Computed values

We ran hybrid DFT (HSE06) on Rb$_{2}$C$_{2}$O$_{4}$ [Pbam] and found that its calculated band gap is 4.69 eV.

We ran derived from displacements and Berry phases for the dielectric response (r²SCAN+U) on Co$_{2}$Te$_{3}$O$_{8}$ [C2/c] and found that its lowest polar vibration is 117 cm⁻¹.

When TiMo4 [I4/m] is calculated with DFT (r2SCAN), the density is 9.19 g/cm³, the energy above competing phases is 18 meV/atom, the cohesive energy is 5.56 eV/atom and the states at Fermi level is 0.59 per eV per atom.

When Mo$_{7}$Tc [P4/mmm] is calculated with DFT (r2SCAN), the formation energy is 0.02 eV per atom.

When Ca$_{2}$Bi [I4/mmm] is calculated with r²SCAN+rVV10, the density is 4.91 g/cm³, the energy above competing phases is -6 meV/atom and the cohesive energy is 3.26 eV/atom.

When Ba$_{4}$SI$_{3}$ [R$\bar{3}$m] is calculated with r²SCAN+rVV10, the net magnetic moment is 0.00 μB per atom.

We ran PBE0 on CsAsF$_{4}$ [P2$_{1}$] and found that its volume is 22.2 Å³ per atom. As measured, it has a volume of 21.10 Å³/atom (diffraction).

We ran Meep, on r²SCAN on YNi$_{2}$Ge$_{2}$ [I4/mmm] and found that its wire-grid extinction ratio at 248 nm is 34.9 dB and its wire-grid transmittance at 248 nm is 44 %.